ScNiO3 in P4mm (at 4.5 GPa) was studied in PBEsol, where its volume per atom equals 10 Å³ per atom.

Within PBEsol, V3W4N7 in P3m1 (+0.8% uniaxial strain along [0001]) is found to have a volume per atom of 9 Å³ per atom.

As measured, Sc (P63/mmc) has a volume of 24.97 Å³/atom (diffraction). beta-scandium was studied in MS2, where its volume per atom equals 25 Å³ per atom.

In the lab, WSe2 (P63/mmc) at ambient pressure shows a volume of 20.26 Å³/atom (diffraction). Within PBE+D3(BJ), 2H-tungsten diselenide in P63/mmc (at 1.5 GPa) is found to have a volume per atom of 19 Å³ per atom.

Measurements on unstrained ZrN (Fm-3m) find a volume of 11.99 Å³/atom (diffraction). zirconium nitride in P63/mmc (-0.5% biaxial strain in the (11-20) plane) was studied in LDA, where its volume per atom equals 12 Å³ per atom.

TiNb3O8 in Immm was studied in MACE-MPA-0 (machine-learned potential), where its volume per atom equals 12 Å³ per atom.

Mg6SnS4Te3 in Immm (+0.5% biaxial strain in the (001) plane) was studied in PBEsol, where its volume per atom equals 22 Å³ per atom.

Within PBE, FePb2TaO6 in Fm-3m (remark: not the ground state) is found to have a volume per atom of 13 Å³ per atom.

HfTiCN in P3m1 was studied in PET-MAD-S 1.6 (machine-learned potential), where its volume per atom equals 11 Å³ per atom.

Experiment gives MgCu2 (Fd-3m) a volume of 14.42 Å³/atom (diffraction). MgCu2 in Fd-3m was studied in SevenNet-0 (machine-learned potential), where its volume per atom equals 14 Å³ per atom.

In3GaP2As2 in Cm was studied in PET-MAD-S 1.6 (machine-learned potential), where its volume per atom equals 26 Å³ per atom.

Within PET-OMat-S (machine-learned potential), TiPd3Al2 in P-3m1 is found to have a volume per atom of 15 Å³ per atom.